At the rVV10 level, ReSSe in R3m shows a computed band gap of 0.00 eV. Experiment gives ReSSe (alloy, P-1) an optical gap of 1.39 eV (exciton peak in optical absorption).
At the DFT-PBE level, CuMnO2 in C2/m ([001]–[010] shear strain: +1.8%) (remark: not the ground state) shows a computed band gap of 0.00 eV.
According to GLLB-SC, GeSi2O6 in C222 has a computed band gap of 8.06 eV.
At the HSEsol level, BAs in F-43m (lattice fixed to that of BP) shows a computed band gap of 1.63 eV. As measured, unstrained BAs (cubic (zinc blende), F-43m) has a band gap of 1.82 eV (single crystal, 300 K, UV-visible absorption).
At the DFT-PBEsol level, ordered Au2In0.5Ga0.5 in C2 shows a computed band gap of 0.00 eV.
According to DFT-PBEsol, a freestanding sheet of InS (ΔL/L0 = +1.5% along the in-plane direction orthogonal to a shortest lattice vector, other dimensions clamped) has a computed band gap of 1.47 eV.
According to GW (G₀W₀@LDA), trigonal Mg3Sb2 has a computed band gap of 0.45 eV. Experimentally, Mg3Sb2 (P-3m1) has a band gap of 0.82 eV (0 K).
According to LAK, ZrReS3Te in P3m1 (lattice fixed to that of MoReS3Te) has a computed band gap of 0.00 eV.
At the HSE03 level, HfPtS4 in P2/m (+1.5% biaxial (100) strain at constant perpendicular cell length) shows a computed band gap of 1.16 eV.
At the hybrid DFT (HSE06) level, LaCuOSe in P4/nmm (+2% isotropic strain within the (110) plane) shows a computed band gap of 2.59 eV. As measured, unstrained LaCuOSe (P4/nmm) has a band gap of 2.8 eV (direct).
According to DFT-PBE, Cu2InScO4 in P-3m1 has a computed band gap of 0.66 eV.
According to DFT-PBE, VTaC2 in P2/m has a computed band gap of 0.00 eV.
According to PBE0, ordered Zr0.5Hf0.5O2 in I-4m2 (lattice fixed to that of ZrTiO4) has a computed band gap of 6.66 eV.
According to DFT (LDA), Zn2SSe in P3m1 (+1.5% biaxial strain in the (0001) plane) has a computed band gap of 1.36 eV.
At the r²SCAN+D3(BJ) level, Ru11Rh in Amm2 (+2.4% biaxial strain in the (010) plane, other dimensions held) shows a computed band gap of 0.00 eV.
At the hybrid DFT (HSE06) level, a freestanding sheet of GeBiSbTe4 shows a computed band gap of 0.58 eV.